zincblende SiGe, (110) facet, 7.8-Å-thick slab passivated with hydrogen; PBE0@PBE; calculated smallest direct gap: 2.491 eV
SnSi2 in Imm2, No. 44, (010) facet, 12.4-Å-thick slab passivated with hydrogen; PBEsol; VBM depth below vacuum: 4.45 eV
Nb2O5 in Pmmn, No. 59, (010) facet, film 12.9 angstroms in thickness; HSE06@PBE; calculated smallest direct gap: 4.220 eV [experiment: bulk Nb2O5 (orthorhombic, Pbam): band gap = 3.5 eV]
VCrCl6 in R3, No. 146, 2D slab, 1 monolayer; rev-vdW-DF2; electron work function: 6.06 eV
Al2BAs3 in P3m1, No. 156, Ge atom occupying a B lattice site (Ge_{B}) (site 2 of 2), 1 of 6 replaced; r2SCANh (remark: doubtful: the step to a band edge, which was taken from another method's bands, may not hold here); calculated electronic gap between occupied and empty levels: 0.000 eV
LaCuOS in P4/nmm, No. 129; PBE; length of lattice vector a: 3.998 angstrom; lattice constant c: 8.548 angstrom; ρ_calc: 6.090 g/cm^3; average nearest-neighbor distance: 2.395 angstrom; shortest nearest-neighbor distance: 2.368 angstrom [experiment: a = 3.996, c = 8.517 Å (powder, X-ray diffraction), density = 6.14 g/cm³ (measured density)]
RuTe2, (010) film, about 13 Å thick, with S for the outermost Te; PBEsol; electron affinity χ: 4.79 eV
FeSb2 in Pnnm; LDA; mean atomic volume: 19.3 Å³/atom [experiment: volume = 20.32 Å³/atom (diffraction)]
BiTaS2Se2 in Cm, No. 8; PBE+D3(BJ); density of electronic states g(E) within roughly 0.2 eV on either side of the Fermi level: 0.267 states/eV per atom
Pt2Ni2GeSi3 in Pm, No. 6, neutral Si vacancy (V_{Si}) (next to 2 Ni, 4 Pt and 2 Si), calculated in a cell of 32 atoms; PBEsol; mean radial shift ⟨Δr⟩ of the defect's first neighbours (negative if inward): -0.037 angstrom; maximum change in position of a host atom: 0.151 angstrom
HfTiS2Se2 in Pm, No. 6, 2D slab, 1 monolayer; PBE+D3(BJ) (remark: doubtful); density of electronic states g(E) within roughly 0.2 eV on either side of the Fermi level: 0.092 states/eV per atom
CrSnO4 in Cmmm, (100) surface, 13.0 Å film; PBEsol; highest spin magnetic moment among all atomic sites: 2.145 μ_B